crystal  space group  system  measured  theory  remark  calculated Eg^dir [eV]
AgNO3  R-3c  -  -  HSE06@PBE  -  3.297
zinc-blende AlP  F-43m, cubic  uniaxial strain ε = -0.8% along [110]  unstrained AlP (F-43m): smallest direct gap 3.62 eV  GW (G0W0@PBE)  -  4.110
ScB3O6  C2, monoclinic  -  -  DFT (PBE)  doubtful  4.488
NaTa3O8  Pmmn, orthorhombic  -  -  DFT (PBE)  -  3.227
HfPtS2Te2  -  sheet  -  DFT (r2SCAN)  doubtful: the gap is so narrow that the bands may be crossed or inverted  0.473
GeSi3O8  P-4, tetragonal  uniaxial strain ε = +1% along [100]  -  PW91  -  5.564
3C-AlN  -  P = 3 GPa  AlN (F-43m): smallest direct gap 5.93 eV (film, spectroscopic ellipsometry)  hybrid DFT (HSE06)  -  5.486
tetragonal BaSnF4  -  -  -  hybrid DFT (HSE06)  -  4.589
MgZn2O3  Imm2, orthorhombic  +3% biaxial strain parallel to (001), zero out-of-plane strain  MgZn2O3 (alloy, P63mc): band gap 3.99 eV (film, optical transmission)  HSE06@PBE  -  2.958
YScAlN3  Cm, monoclinic  uniaxial strain ε = +3% along [010]  -  DFT (LDA)  -  0.845
K6ZnSe4  P63mc, hexagonal  biaxial ε∥ = -1.5%, (0001) plane  -  DFT (r2SCAN)  -  2.219
InBP2  R3m, rhombohedral  -  -  DFT (r2SCAN)  -  0.392
PbMgS2  R3m, rhombohedral  P = 1.5 GPa  -  SCAN  -  1.841
GeTi2O6  C222  on the lattice of GeHf2O6  -  HSEsol  -  4.459
CsKHCl  P4mm, tetragonal  uniaxial strain ε = -1.2% along [001]  -  optB88-vdW  -  3.317
Mg4Se3Te  Cm, monoclinic  biaxial ε∥ = -1.5%, (001) plane  -  DFT (PBEsol)  -  1.898
ScGaAl2N4  P-42m, tetragonal  biaxial ε∥ = -0.8%, (001) plane  -  DFT (r2SCAN)  -  4.068
chalcopyrite MgSiAs2  I-42d  -  band gap 1.83 eV  HSE06@PBE  -  1.804
hexagonal Ge2Sb2Te5  -  uniaxial strain ε = +1% along [1-100]  unstrained Ge2Sb2Te5 (hexagonal, P-3m1): optical gap 0.5 eV  MS2  -  0.206
Hf2SnGeO8  Immm, orthorhombic  biaxial ε∥ = +1%, (100) plane  -  DFT (r2SCAN)  -  2.636
Hf3ZrO8  Pmm2, orthorhombic  P = 4 GPa  -  HSE06@PBE  -  6.528
α-Si3N4  -  +2% biaxial strain parallel to (0001), zero out-of-plane strain  unstrained Si3N4 (P31c): optical gap 5.6 eV (powder, diffuse reflectance edge)  DFT (PBEsol)  -  4.221
AlSi2NbO8  I-4m2  -  -  DFT (PBEsol)  -  3.323
P2TeO8  Pnnm  started as Pnnm  -  DFT (LDA)  doubtful: the gap is so narrow that the bands may be crossed or inverted  0.022